According to SevenNet-0+D3(BJ) (machine-learned potential), ordered Al2Ge0.5Sn0.5O5 (space group Amm2, orthorhombic) has a Voigt–Reuss–Hill shear modulus of 84.27 GPa, an isotropic Young's modulus in the Voigt–Reuss–Hill (VRH) scheme of 218.9 GPa, a Poisson's ratio (Hill) of 0.298, an isotropic aggregate VP of 8.061 km/s, a transverse sound velocity vt of the polycrystalline aggregate of 4.320 km/s and an elastic Debye temperature θD of 654.8 K.
According to PET-OMAD-S (machine-learned potential), HfSiO4 (space group I41/amd) has a Voigt–Reuss–Hill shear modulus of 107.6 GPa, an isotropic Young's modulus in the Voigt–Reuss–Hill (VRH) scheme of 278.0 GPa, an elastic stiffness constant C11 of 418.2 GPa, an elastic stiffness constant C12 of 63.48 GPa, an elastic stiffness constant C13 of 147.3 GPa and an elastic stiffness constant C33 of 471.8 GPa. Measurements on it find a Young's modulus of 297 GPa (powder, nanoindentation).
At the PET-OMat-S (machine-learned potential) level, Sc2YGaN4 (space group R3m, rhombohedral) shows a Voigt–Reuss–Hill shear modulus of 73.48 GPa, an isotropic Young's modulus in the Voigt–Reuss–Hill (VRH) scheme of 193.9 GPa, an elastic stiffness constant C11 of 331.3 GPa, an elastic stiffness constant C12 of 124.2 GPa, an elastic stiffness constant C13 of 84.43 GPa and an elastic stiffness constant C33 of 361.4 GPa.
According to PET-MAD-S 1.6+D3(BJ) (machine-learned potential), FrAuS (space group Cmcm, orthorhombic) (remark: doubtful: it relaxed to a cell whose proportions differ from the given one's by over 8%) has a Voigt–Reuss–Hill shear modulus of 5.59 GPa, an isotropic Young's modulus in the Voigt–Reuss–Hill (VRH) scheme of 14.90 GPa, a Poisson's ratio (Hill) of 0.333, an isotropic aggregate VP of 1.851 km/s, a transverse sound velocity vt of the polycrystalline aggregate of 0.926 km/s and an elastic Debye temperature θD of 91.70 K.
According to SevenNet-0 (machine-learned potential), Nb4ZnSnC2 (space group P-6m2) has a Voigt–Reuss–Hill shear modulus of 44.53 GPa, an isotropic Young's modulus in the Voigt–Reuss–Hill (VRH) scheme of 121.8 GPa, an elastic stiffness constant C11 of 221.3 GPa, an elastic stiffness constant C12 of 119.0 GPa, an elastic stiffness constant C13 of 122.6 GPa and an elastic stiffness constant C33 of 202.8 GPa.
At the DFT (PBEsol) level, ordered Ba0.5Sr0.5CaSi (space group Pmn21, orthorhombic) shows a Voigt–Reuss–Hill shear modulus of 21.87 GPa, an isotropic Young's modulus in the Voigt–Reuss–Hill (VRH) scheme of 54.46 GPa, a Poisson's ratio (Hill) of 0.245, an isotropic aggregate VP of 4.444 km/s and a transverse sound velocity vt of the polycrystalline aggregate of 2.583 km/s.
According to SevenNet-0 (machine-learned potential), LiInSSe (space group I212121, orthorhombic) has a Voigt–Reuss–Hill shear modulus of 14.49 GPa, an isotropic Young's modulus in the Voigt–Reuss–Hill (VRH) scheme of 37.69 GPa, a Poisson's ratio (Hill) of 0.300, an isotropic aggregate VP of 3.640 km/s, a transverse sound velocity vt of the polycrystalline aggregate of 1.945 km/s and an elastic Debye temperature θD of 220.6 K.
At the PET-OMat-S+D3(BJ) (machine-learned potential) level, Mg2Zn3O5 (space group I-4m2) shows a Voigt–Reuss–Hill shear modulus of 43.07 GPa, an isotropic Young's modulus in the Voigt–Reuss–Hill (VRH) scheme of 116.3 GPa, an elastic stiffness constant C11 of 206.0 GPa, an elastic stiffness constant C12 of 69.15 GPa, an elastic stiffness constant C13 of 114.6 GPa and an elastic stiffness constant C33 of 156.0 GPa.
According to DFT (PBEsol), KCaCoH6 (space group F-43m, cubic) has a Voigt–Reuss–Hill shear modulus of 21.37 GPa, an isotropic Young's modulus in the Voigt–Reuss–Hill (VRH) scheme of 54.67 GPa, an elastic stiffness constant C11 of 76.99 GPa, an elastic stiffness constant C12 of 23.39 GPa and an elastic stiffness constant C44 of 18.36 GPa.
At the DFT (PBEsol) level, In2GaP2Sb (space group I-4m2, tetragonal) shows a Voigt–Reuss–Hill shear modulus of 27.97 GPa, an isotropic Young's modulus in the Voigt–Reuss–Hill (VRH) scheme of 72.63 GPa, an elastic stiffness constant C11 of 103.7 GPa, an elastic stiffness constant C12 of 30.79 GPa, an elastic stiffness constant C13 of 46.68 GPa and an elastic stiffness constant C33 of 85.19 GPa.
According to PET-MAD-S 1.6 (machine-learned potential), ordered In0.2Ga0.4Al0.4N (space group Cm, monoclinic) has a Voigt–Reuss–Hill shear modulus of 105.0 GPa, an isotropic Young's modulus in the Voigt–Reuss–Hill (VRH) scheme of 265.4 GPa, a largest normal-mode wavenumber at the simulation cell's Brillouin-zone center of 756.3 cm^-1, a ΔE_mix vs. Imm2 Ga3Al2N5 and Imm2 In3Al2N5 of 17.99 meV/atom, a Poisson's ratio (Hill) of 0.264 and a Vickers hardness (empirical model) of 15.86 GPa.
At the PET-OMAD-S (machine-learned potential) level, TiVC (space group Pmn21, orthorhombic) shows a Voigt–Reuss–Hill shear modulus of 96.50 GPa, an isotropic Young's modulus in the Voigt–Reuss–Hill (VRH) scheme of 246.6 GPa, a Poisson's ratio (Hill) of 0.278, an isotropic aggregate VP of 7.690 km/s, a transverse sound velocity vt of the polycrystalline aggregate of 4.265 km/s and an elastic Debye temperature θD of 625.5 K.
According to PET-MAD-S 1.6 (machine-learned potential), calcium metaniobate (space group C2/m, monoclinic) has a Voigt–Reuss–Hill shear modulus of 47.74 GPa, an isotropic Young's modulus in the Voigt–Reuss–Hill (VRH) scheme of 123.1 GPa, a Poisson's ratio (Hill) of 0.289, an isotropic aggregate VP of 6.105 km/s, a transverse sound velocity vt of the polycrystalline aggregate of 3.323 km/s and an elastic Debye temperature θD of 460.8 K.
According to PET-OMAD-S (machine-learned potential), TiVRu2N2 (space group Imm2, orthorhombic) (remark: doubtful: the cell is unstable against strain in DFT) has a Voigt–Reuss–Hill shear modulus of 114.0 GPa, an isotropic Young's modulus in the Voigt–Reuss–Hill (VRH) scheme of 295.6 GPa, a Poisson's ratio (Hill) of 0.296, an isotropic aggregate VP of 6.910 km/s, a transverse sound velocity vt of the polycrystalline aggregate of 3.717 km/s and an elastic Debye temperature θD of 555.0 K.
At the PET-MAD-S 1.6 (machine-learned potential) level, ordered KBeAs0.25P0.75 (space group Imm2, orthorhombic) shows a Voigt–Reuss–Hill shear modulus of 38.07 GPa, an isotropic Young's modulus in the Voigt–Reuss–Hill (VRH) scheme of 90.37 GPa, a Poisson's ratio (Hill) of 0.187, an isotropic aggregate VP of 6.483 km/s, a transverse sound velocity vt of the polycrystalline aggregate of 4.023 km/s and an elastic Debye temperature θD of 477.2 K.
At the PET-OMAD-S (machine-learned potential) level, Cs2SrCdCl6 (space group Fm-3m, cubic) shows a Voigt–Reuss–Hill shear modulus of 11.76 GPa, an isotropic Young's modulus in the Voigt–Reuss–Hill (VRH) scheme of 30.91 GPa, an elastic stiffness constant C11 of 55.07 GPa, an elastic stiffness constant C12 of 13.96 GPa, an elastic stiffness constant C44 of 7.95 GPa and a Poisson's ratio (Hill) of 0.314.
At the DFT (PBEsol) level, ordered Zn0.25Cd0.5Hg0.25Se (space group Pmm2, orthorhombic) shows a Voigt–Reuss–Hill shear modulus of 17.48 GPa, an isotropic Young's modulus in the Voigt–Reuss–Hill (VRH) scheme of 47.35 GPa, a Poisson's ratio (Hill) of 0.355, an isotropic aggregate VP of 3.520 km/s, a transverse sound velocity vt of the polycrystalline aggregate of 1.670 km/s and an elastic Debye temperature θD of 187.1 K.
According to PET-OMAD-S+D3(BJ) (machine-learned potential), BiAlSe3 (space group R3m) has a Voigt–Reuss–Hill shear modulus of 25.75 GPa, an isotropic Young's modulus in the Voigt–Reuss–Hill (VRH) scheme of 66.32 GPa, an elastic stiffness constant C11 of 94.62 GPa, an elastic stiffness constant C12 of 40.00 GPa, an elastic stiffness constant C13 of 31.58 GPa and an elastic stiffness constant C33 of 76.84 GPa.
At the PET-OMAD-S (machine-learned potential) level, RbAlSi (space group P-6m2, hexagonal) shows a Voigt–Reuss–Hill shear modulus of 24.13 GPa, an isotropic Young's modulus in the Voigt–Reuss–Hill (VRH) scheme of 57.35 GPa, an elastic stiffness constant C11 of 99.85 GPa, an elastic stiffness constant C12 of 29.04 GPa, an elastic stiffness constant C13 of 5.31 GPa and an elastic stiffness constant C33 of 37.51 GPa.
At the MACE-MPA-0 (machine-learned potential) level, SrNiAuZn (space group R3m) shows a Voigt–Reuss–Hill shear modulus of 23.39 GPa, an isotropic Young's modulus in the Voigt–Reuss–Hill (VRH) scheme of 60.76 GPa, an elastic stiffness constant C11 of 107.3 GPa, an elastic stiffness constant C12 of 44.39 GPa, an elastic stiffness constant C13 of 21.29 GPa and an elastic stiffness constant C33 of 77.64 GPa.
According to DFT (PBEsol), wolframite-type scandium orthoniobate (space group P2/c, monoclinic) has a Voigt–Reuss–Hill shear modulus of 65.36 GPa, an isotropic Young's modulus in the Voigt–Reuss–Hill (VRH) scheme of 174.3 GPa, a Poisson's ratio (Hill) of 0.333, an isotropic aggregate VP of 7.346 km/s and a transverse sound velocity vt of the polycrystalline aggregate of 3.673 km/s.
At the DFT (PBEsol) level, RbK2P (space group Fm-3m, cubic) shows a Voigt–Reuss–Hill shear modulus of 9.03 GPa, an isotropic Young's modulus in the Voigt–Reuss–Hill (VRH) scheme of 22.99 GPa, an elastic stiffness constant C11 of 23.31 GPa, an elastic stiffness constant C12 of 13.64 GPa and an elastic stiffness constant C44 of 13.71 GPa.
At the PET-MAD-S 1.6 (machine-learned potential) level, CsRbCaBr4 (space group I4mm, tetragonal) shows a Voigt–Reuss–Hill shear modulus of 6.65 GPa, an isotropic Young's modulus in the Voigt–Reuss–Hill (VRH) scheme of 17.42 GPa, an elastic stiffness constant C11 of 35.16 GPa, an elastic stiffness constant C12 of 5.03 GPa, an elastic stiffness constant C13 of 6.82 GPa and an elastic stiffness constant C33 of 29.47 GPa.
At the DFT (PBEsol) level, ordered Hg0.5Zn0.5S0.875Se0.125 (space group P3m1, trigonal) shows a Voigt–Reuss–Hill shear modulus of 21.07 GPa, an isotropic Young's modulus in the Voigt–Reuss–Hill (VRH) scheme of 57.02 GPa, an elastic stiffness constant C11 of 88.51 GPa, an elastic stiffness constant C12 of 49.44 GPa, an elastic stiffness constant C13 of 47.10 GPa and an elastic stiffness constant C33 of 123.4 GPa.
According to MACE-MPA-0 (machine-learned potential), Ti4N2PSe (space group P-6m2, hexagonal) has a Voigt–Reuss–Hill shear modulus of 112.7 GPa, an isotropic Young's modulus in the Voigt–Reuss–Hill (VRH) scheme of 283.5 GPa, an elastic stiffness constant C11 of 330.0 GPa, an elastic stiffness constant C12 of 117.8 GPa, an elastic stiffness constant C13 of 140.1 GPa and an elastic stiffness constant C33 of 302.5 GPa.
According to SevenNet-0 (machine-learned potential), ZrIrCu (space group Cmcm, orthorhombic) has a Voigt–Reuss–Hill shear modulus of 33.35 GPa, an isotropic Young's modulus in the Voigt–Reuss–Hill (VRH) scheme of 93.12 GPa, a Poisson's ratio (Hill) of 0.396, an isotropic aggregate VP of 4.093 km/s, a transverse sound velocity vt of the polycrystalline aggregate of 1.699 km/s and an elastic Debye temperature θD of 224.2 K.
According to DFT (PBEsol), K2GaCoO4 (space group Pm, monoclinic) has a Voigt–Reuss–Hill shear modulus of 16.23 GPa, an isotropic Young's modulus in the Voigt–Reuss–Hill (VRH) scheme of 42.72 GPa, a largest normal-mode wavenumber at the simulation cell's Brillouin-zone center of 675.8 cm^-1, a highest spin magnetic moment among all atomic sites of 1.547 μ_B, a Poisson's ratio (Hill) of 0.317 and an isotropic aggregate VP of 4.328 km/s.
At the DFT (PBEsol) level, Cd2SO (space group Cm) shows a Voigt–Reuss–Hill shear modulus of 12.44 GPa, an isotropic Young's modulus in the Voigt–Reuss–Hill (VRH) scheme of 34.40 GPa, a largest normal-mode wavenumber at the simulation cell's Brillouin-zone center of 406.6 cm^-1, a ΔE_mix vs. P63mc CdS and P63mc CdO of 56.10 meV/atom, a Poisson's ratio (Hill) of 0.383 and an isotropic aggregate VP of 3.386 km/s.
At the MACE-MPA-0 (machine-learned potential) level, LaTiAs2 (space group R-3m, rhombohedral) shows a Voigt–Reuss–Hill shear modulus of 45.46 GPa, an isotropic Young's modulus in the Voigt–Reuss–Hill (VRH) scheme of 115.3 GPa, an elastic stiffness constant C11 of 135.9 GPa, an elastic stiffness constant C12 of 41.74 GPa, an elastic stiffness constant C13 of 65.28 GPa and an elastic stiffness constant C33 of 130.9 GPa.
According to SevenNet-0+D3(BJ) (machine-learned potential), BeMn3S4 (space group Cm, monoclinic) (remark: doubtful) has a Voigt–Reuss–Hill shear modulus of 9.89 GPa, an isotropic Young's modulus in the Voigt–Reuss–Hill (VRH) scheme of 22.92 GPa, a largest normal-mode wavenumber at the simulation cell's Brillouin-zone center of 503.9 cm^-1, a Poisson's ratio (Hill) of 0.159, an isotropic aggregate VP of 2.558 km/s and a transverse sound velocity vt of the polycrystalline aggregate of 1.629 km/s.
According to PET-OMat-S (machine-learned potential), BeHgZnSe3 (space group Imm2, orthorhombic) has a Voigt–Reuss–Hill shear modulus of 23.36 GPa, an isotropic Young's modulus in the Voigt–Reuss–Hill (VRH) scheme of 61.48 GPa, a Poisson's ratio (Hill) of 0.316, an isotropic aggregate VP of 3.792 km/s, a transverse sound velocity vt of the polycrystalline aggregate of 1.967 km/s and an elastic Debye temperature θD of 229.0 K.
According to PBEsol+D3(BJ), BaRaCaSO6 (space group F-43m, cubic) has a Voigt–Reuss–Hill shear modulus of 77.98 GPa, an isotropic Young's modulus in the Voigt–Reuss–Hill (VRH) scheme of 196.7 GPa, an elastic stiffness constant C11 of 233.8 GPa, an elastic stiffness constant C12 of 88.79 GPa and an elastic stiffness constant C44 of 81.85 GPa.